r2SCAN predicts that K₂Cr₃S₆ (C2/m, no. 12) has a formation energy of -1.16 eV/atom. r2SCAN gives Sr₃Ga₈Al₃ (Immm, no. 71) a states at the Fermi level per eV per atom of its element (Sr 4d) of 0.35, a states at the Fermi level per eV per atom of its element (Ga 4s) of 0.060, a states at the Fermi level per eV per atom of its element (Ga 4p) of 0.25 and a states at the Fermi level per eV per atom of its element (Al 3p) of 0.25. r2SCAN gives RbTlMo2O8 (P-3m1) a formation energy of -1.88 eV/atom. r2SCAN predicts that CuCrZrS₄ (Imma, no. 74) has a volume of 18.9 Å³/atom. r2SCAN gives HfFeIrAl (F-43m, no. 216) a mean Bader basin volume (Hf) of 11.7 Å³, a mean Bader basin volume (Fe) of 14.5 Å³, a mean Bader basin volume (Ir) of 25.7 Å³ and a mean Bader basin volume (Al) of 6.1 Å³. r2SCAN gives La₆Ru₂Zn (C2/m, no. 12) an electrons per atom (filled shells, La 5d) of 2.4, a band centre from the Fermi level (filled shells, La 5d) of -1.56 eV, an electrons per atom (filled shells, La 4f) of 0.2, a band centre from the Fermi level (filled shells, La 4f) of -1.44 eV, an electrons per atom (filled shells, Ru 4d) of 7.3 and a band centre from the Fermi level (filled shells, Ru 4d) of -2.16 eV. r2SCAN+U gives Fe₂As₂O₇·2H₂O (P2₁/c, no. 14) a mean Bader basin volume (Fe) of 9.9 Å³, a mean Bader basin volume (H) of 2.1 Å³, a mean Bader basin volume (As) of 7.8 Å³ and a mean Bader basin volume (O) of 15.3 Å³. r2SCAN+rVV10 gives Rb2Li2HfSe4 (C2/m) a calculated least direct gap of 1.39 eV and a calculated band gap with spin-orbit coupling of 1.32 eV. r2SCAN shifted to the HSE06 gap predicts that GaAlO₃ (Pna2₁, no. 33) has a refractive index at long wavelengths of 1.79, an electronic permittivity of 3.20, a refractive index at 589 nm of 1.81, a birefringence at long wavelengths of 0.009, a birefringence at 589 nm of 0.009 and a Abbe number of 61. r2SCAN+U gives NaV₂O₅ (Pmn2₁, no. 31) a bulk modulus of 57 GPa. r2SCAN gives Ti₃CuZn₁₂ (P4/mmm, no. 123) a magnetic moment of 0.00 μB/atom. r2SCAN predicts that Zr2AgGa2 (P4/mbm) has a reflectance (450 nm) of 50 %, a reflectance (550 nm) of 49 %, a reflectance (633 nm) of 51 % and a reflectance (650 nm) of 52 %. r2SCAN gives Sr₂Ir₃AgGe₄ (P-4m2, no. 115) an interband ε2 (3 eV) of 6.1 and an interband ε2 (5 eV) of 5.9. r2SCAN predicts that YScZn₂ (P4/mmm, no. 123) has a shear modulus of 43.9 GPa, a Young's modulus of 110 GPa, a Poisson ratio of 0.25, a density of 5.37 g/cm³, a hydrostatic bulk modulus of 73.8 GPa and a universal anisotropy index of 0.72. Experimentally, Fe0.75Co0.25 (alloy, Im-3m) has a saturation moment per atom of 2.45 μB (magnetization). r2SCAN predicts that Fe₃Co (R-3m, no. 166) has a magnetic moment of 2.45 μB/atom. r2SCAN gives BaPd₂SnSb (P4/nmm, no. 129) a formation energy of -0.83 eV/atom. r2SCAN gives Sr3Pd3Sn (Cmcm) a states at the Fermi level of 0.50 per eV per atom. HSE06 gives C24H32N6NiO12 (P-1) a calculated least direct gap of 4.15 eV. r2SCAN gives TlGaSiO₄ (P31c, no. 159) an electrons per atom (filled shells, Tl 6s) of 1.9, a band centre from the valence band top (filled shells, Tl 6s) of -2.30 eV, an electrons per atom (filled shells, Tl 6p) of 0.4, a band centre from the valence band top (filled shells, Tl 6p) of -2.33 eV, an electrons per atom (filled shells, Ga 4s) of 0.4 and a band centre from the valence band top (filled shells, Ga 4s) of -6.79 eV. r2SCAN+U predicts that Sr₄ScMoO₈ (P2/m, no. 10) has a Neel temperature of 6.8 K, a mean field temperature of 9.2 K, a Curie Weiss temperature of 1.8 K, a magnon bandwidth of 6.7 meV, a fastest magnon speed of 2.0 km/s and a slowest magnon speed of 1.2 km/s. r2SCAN+rVV10 predicts that Sn₄AsTe₂S (P2/m, no. 10) has a resistivity times mean free path along worst axis of 24.1 ×10⁻¹⁶ Ω m². r2SCAN gives Sr2Ni3AgAs4 (P-4m2) a reflectance (450 nm) of 26 %, a reflectance (550 nm) of 35 %, a reflectance (633 nm) of 55 % and a reflectance (650 nm) of 58 %. r2SCAN+U gives TlBe₂VF₈ (R-3, no. 148) a mean Bader basin volume (Tl) of 31.0 Å³, a mean Bader basin volume (Be) of 1.3 Å³, a mean Bader basin volume (V) of 7.7 Å³ and a mean Bader basin volume (F) of 14.9 Å³. r2SCAN+rVV10 shifted to the HSE06 gap gives C₁₂H₁₆Cu₃N₁₆O₂ (C2/m, no. 12) a calculated onset above band gap of 0.01 eV, an onset of direct absorption at 10 per μm of 2.55 eV, a direct absorption at 589 nm of 0.00 per μm and an efficiency of an ideal solar cell 0.5 μm thick by direct absorption of 7.5 %. r2SCAN gives MnRh₄Zn₅ (C2/m, no. 12) an elastic constant (C11) of 234 GPa, an elastic constant (C12) of 142 GPa, an elastic constant (C13) of 126 GPa, an elastic constant (C22) of 293 GPa, an elastic constant (C23) of 81.2 GPa and an elastic constant (C33) of 310 GPa. r2SCAN predicts that Sr₆Ag₃Ge₅ (Cm, no. 8) has a plasma frequency of 1.91 eV, a rms Fermi velocity of 2.85 ×10⁵ m/s, a resistivity times mean free path of 47.4 ×10⁻¹⁶ Ω m², a lowest plasma frequency of 0.97 eV, a highest plasma frequency of 2.60 eV and a resistivity times mean free path along best axis of 27.8 ×10⁻¹⁶ Ω m². r2SCAN+rVV10 shifted to the HSE06 gap gives C₁₇H₁₄S (P-1, no. 2) an onset of direct absorption at 1 per μm of 4.18 eV, a calculated onset above band gap of 0.18 eV, an onset of direct absorption at 10 per μm of 4.23 eV, a direct absorption at 589 nm of 0.00 per μm and an efficiency of an ideal solar cell 0.5 μm thick by direct absorption of 0.0 %. r2SCAN predicts that NaP4N7 (C2/c) has a shear modulus of 83.8 GPa, a Young's modulus of 203 GPa, a Poisson ratio of 0.21, a density of 3.08 g/cm³, a hydrostatic bulk modulus of 113 GPa and a universal anisotropy index of 0.58. r2SCAN predicts that W₅Mo₇ (C2/m, no. 12) has a formation energy of 0.00 eV/atom. r2SCAN predicts that diplatinum silicide (I4/mmm, no. 139) has a plasma frequency of 7.36 eV, a rms Fermi velocity of 11.6 ×10⁵ m/s, a resistivity times mean free path of 10.9 ×10⁻¹⁶ Ω m², a lowest plasma frequency of 6.21 eV, a highest plasma frequency of 9.22 eV and a resistivity times mean free path along best axis of 6.42 ×10⁻¹⁶ Ω m². r2SCAN+rVV10 predicts that C12H11N3OS (P-1) has an energy above hull of 274 meV/atom, a cohesive energy of 4.96 eV/atom and a density of 1.46 g/cm³. r2SCAN+rVV10 gives NaPbBiBr₆ (P-31c, no. 163) an energy above hull of 27 meV/atom, a cohesive energy of 2.83 eV/atom, a density of 5.02 g/cm³ and a formation energy with spin-orbit coupling of -1.016 eV/atom.